formula  symmetry  system  experiment  theory  remark  result
ordered CuCl0.75Br0.25  P3m1, #156  -  -  PET-MAD-S 1.6 (machine-learned potential)  without LO-TO splitting  top optical phonon 261 cm⁻¹
WNb intermetallic  Cmmm, #65  on the lattice of TaNb  -  PET-OMat-S (machine-learned potential)  -  shear modulus (Hill average) 45.53 GPa; Young's modulus (Hill average) 125.9 GPa; Poisson's ratio (Hill average) 0.383; longitudinal speed of sound in a polycrystal 4.375 km/s; transverse speed of sound in a polycrystal 1.904 km/s; elastic Debye temperature 243.0 K
Pr3Ni3Bi4  I-43d  -  -  DFT (PBE)  -  energy of formation -0.59 eV per atom
Rb2MnSe2 (rubidium manganese selenide)  Ibam, #72  +3.6% shear strain between [010] and [100]  -  DFT (PBE)  -  mean distance to the nearest neighbour 2.948 Å; shortest distance from Rb to its first shell of neighbours 3.492 Å; longest distance from Rb to its first shell of neighbours 4.155 Å
ZnNaAgSnSe4  C2  at 2 GPa  -  DFT (PBE)  -  calculated smallest direct gap 0.936 eV
CoCdB2 (cobalt cadmium boride)  Amm2, #38  at 5 GPa  -  DFT-LDA  -  density of states within about 0.2 eV of the Fermi level 0.524 states/eV per atom; mean Fermi velocity 3.052 10⁵ m/s
B2 CoFe  Pm-3m  -  density 8.2 g/cm³ (wairauite)  DFT (PBE)  doubtful: the cells may differ in a second way, such as a distortion that only some of them made, so their differences needn't come from the stated change  density 8.275 g/cm³; mean distance to the nearest neighbour 2.464 Å
Ag5Ge2 (silver germanide)  R-3m, #166  +0.5% biaxial strain in the (10-10) plane  -  DFT (PBEsol)  -  lattice constant a 4.444 Å; lattice constant c 21.81 Å; density 9.089 g/cm³; mean distance to the nearest neighbour 2.662 Å; shortest distance from Ag to its first shell of neighbours 2.628 Å; longest distance from Ag to its first shell of neighbours 3.452 Å
NbN (niobium nitride)  I41md, #109  -  NbN (hexagonal epsilon-NbN, P63/mmc): bulk modulus 373.3 GPa (ceramic, 300 K, ultrasonic interferometry)  PET-MAD-S 1.6 (machine-learned potential)  -  bulk modulus 298 GPa
LiAg2  Fd-3m  -  -  DFT (PBE)  -  density of states within about 0.2 eV of the Fermi level 0.324 states/eV per atom; shear modulus (Hill average) 23.12 GPa; Young's modulus (Hill average) 60.67 GPa; elastic constant C11 71.78 GPa; elastic constant C12 44.71 GPa; elastic constant C44 33.10 GPa
TiSi  Cmmm  -1% biaxial strain in the (010) plane  -  DFT (PBE)  -  density of states within about 0.2 eV of the Fermi level 0.565 states/eV per atom; mean Fermi velocity 4.304 10⁵ m/s; energy relative to the unstrained cell 2.009 meV/atom; mean in-plane stress, positive in tension -2.260 GPa
K4CdP2  R-3m  +1.6% uniaxial strain along [11-20]  -  DFT (PBEsol)  -  mean electron mass 0.26 electron masses
PtCu4Al2 intermetallic  R3m, #160  +0.8% uniaxial strain along [0001]  -  EAM (force field)  -  volume 13.5 Å³ per atom
Cd3SeTe2  P3m1, #156  -  -  r2SCAN meta-GGA  -  volume 33.1 Å³ per atom
ordered InP0.6Sb0.4  I-4m2, #119  -  -  r2SCAN meta-GGA  -  bulk modulus 56 GPa
VTe2  -  sheet  -  DFT (PBE)  -  electron affinity 4.81 eV
ZrSSe  P-3m1, #164  -  -  PBE+D3(BJ)  -  density 4.968 g/cm³; mean distance to the nearest neighbour 2.615 Å; lattice constant a 3.594 Å; lattice constant c 12.09 Å; mean distance from the Zr site to its 6 nearest neighbours 2.639 Å
CdHgSTe  R3m, #160  at 0.5 GPa  -  PBEsol+D3  -  calculated band gap 0.00 eV
HfMoTe4 (hafnium molybdenum telluride)  -  freestanding sheet, +0.8% biaxial strain in its plane  -  CHGNet 0.3.0 (machine-learned potential)  -  energy relative to the unstrained cell 0.500 meV/atom; mean in-plane stress, positive in tension 0.253 N/m
TiMoCo4 intermetallic  F-43m, #216  -  -  DFT (PBEsol)  -  volume 11.7 Å³ per atom
PdNi3Ge2Si2  Pm  -  -  DFT (PBEsol)  -  energy of formation -0.47 eV per atom
LaYPt4Pb4 intermetallic  P4mm, #99  -  -  PET-MAD-S 1.6 (machine-learned potential)  -  volume 24.6 Å³ per atom
NbMnCoTl  F-43m  -  -  SevenNet-l3i5 (machine-learned potential)  not the ground state  elastic constant C11 172.2 GPa; elastic constant C12 148.2 GPa; elastic constant C44 -85.85 GPa
HfVSe4  -  sheet, +2% biaxial strain in its plane  -  DFT (PBEsol)  -  mean distance to the nearest neighbour 2.548 Å; height between the outermost atoms 3.155 Å; shortest distance from Hf to its first shell of neighbours 2.635 Å; longest distance from Hf to its first shell of neighbours 2.642 Å
BaCaHf2O6 (barium calcium hafnium oxide)  I-42m, #121  -  -  optB86b-vdW  doubtful  hole mass (harmonic mean over directions) 1.316 m_e
Mg3Cd3SeTe5  P3m1  +2.4% biaxial strain in the (10-10) plane  -  r2SCAN meta-GGA  -  mean electron mass 0.16 electron masses
ZrWN2 (zirconium tungsten nitride)  P-6m2, #187  -  -  MACE-MPA-0 (machine-learned potential)  -  energy of formation -0.77 eV per atom
SnSi3C2Ge2  Cmm2, #35  at 5 GPa  -  GFN1-xTB (tight binding)  -  density of states within about 0.2 eV of the Fermi level 0.249 states/eV per atom
Bi2Sb2Se3Te3  R3m, #160  -  -  PBE+D3(BJ)  -  lattice constant a 4.206 Å; lattice constant c 58.26 Å; density 7.152 g/cm³; mean distance to the nearest neighbour 2.981 Å
Mn4GaAlB4 (manganese gallium aluminum boride)  Cmmm, #65  -  -  WC  doubtful: it includes the strain energy of another functional's geometry  energy of formation -0.41 eV per atom
ordered Si0.5Ge2.5N4  I-4, #82  -0.75% biaxial strain in the (001) plane  -  DFT (PBEsol)  -  energy relative to the unstrained cell 1.164 meV/atom; mean in-plane stress, positive in tension -1.866 GPa
Ta2VNb3C6 (tantalum vanadium niobium carbide)  C2/m, #12  +0.75% biaxial strain in the (100) plane  -  r2SCAN meta-GGA  -  lattice constant a 13.65 Å; lattice constant b 3.159 Å; lattice constant c 6.310 Å; density 9.580 g/cm³; mean distance to the nearest neighbour 2.184 Å; shortest distance from V to its first shell of neighbours 2.191 Å